[WC] NbTaNa2O6 [R-3, no. 148] (remark: doubtful: it includes the strain energy of another functional's geometry): formation energy per atom = -2.72 eV per atom
[r²SCAN+D3(BJ)] beta-InSe, 2D form, 2 ML: ionization potential = 5.94 eV
[DFT-r2SCAN] W4GeSi7 [Amm2, no. 38], neutral silicon-site vacancy (site 3 of 5), 24-atom simulation cell: average DOS within approximately ±0.4 eV of the Fermi level = 0.315 states/eV per atom
[PET-OMAD-S (machine-learned potential)] NbTiSi2 [Cmmm, no. 65]: shear modulus (VRH average) = 57.59 GPa, aggregate Young's modulus Y (VRH) = 152.8 GPa, Hill-averaged Poisson ratio = 0.327, longitudinal sound velocity v_l (polycrystalline) = 6.399 km/s, transverse sound velocity v_t of the polycrystalline aggregate = 3.247 km/s, θ_D from the mean sound velocity = 439.7 K
[vdW-DF-cx] HfZrN2 [I41/amd]: average DOS within approximately ±0.2 eV of the Fermi level = 0.292 states/eV per atom
[DFT-PBEsol] Au2InGa2 [P63/mmc], neutral In vacancy, 30-atom cell: average DOS within approximately ±0.4 eV of the Fermi level = 0.357 states/eV per atom
[PBE+D3] Cd2KRbCl6 [P4/mmm, no. 123] (remark: doubtful: it includes the strain energy of another functional's geometry): RbCdCl3–KCdCl3 mixing energy (Pm-3m endmembers as reference) = -0.065 meV per atom
[DFT-PBE] Pb2Si4C5Ge [Pm, no. 6]: volume = 14.6 Å³ per atom
[DFT-PBEsol] Al3ScC3 [P6_3/mmc, no. 194], neutral aluminum-site vacancy (3-fold site), 42-atom cell, μ_i = μ_i(pure element): formation enthalpy = 5.79 eV
[PET-MAD-S 1.6 (machine-learned potential)] PtSnNbSe2S4, 2D form: formation energy per atom = -0.61 eV per atom
[DFT-PBE] RhRu(11-20) slab [R-3m, no. 166], 4.0 Å thick film: electron work function = 4.45 eV
[DFT-r2SCAN] ZrHfO4(110) slab [I4_1/a, no. 88], 5.3 Å thick film: ionization potential = 5.27 eV
[PET-OMat-S (machine-learned potential)] baddeleyite-type HfO2(001) slab, 5.2 Å thick film: surface energy σ = 1.17 J m-2
[HSE06@PBE] chalcopyrite MgSiP2 [I-42d]: theoretical E_g = 1.93 eV [experimental value: band gap 2.2 eV]
[PET-OMAD-S+D3(BJ) (machine-learned potential)] In3Al3Y2N8 [R-3m, no. 166]: shear modulus (VRH average) = 108.6 GPa, aggregate Young's modulus Y (VRH) = 275.5 GPa, elastic tensor component C11 = 344.8 GPa, elastic tensor component C12 = 151.9 GPa, elastic tensor component C13 = 98.08 GPa, elastic tensor component C33 = 401.4 GPa
[WC] HgZnNa2H6 [Fm-3m, no. 225]: volume = 10.9 Å³ per atom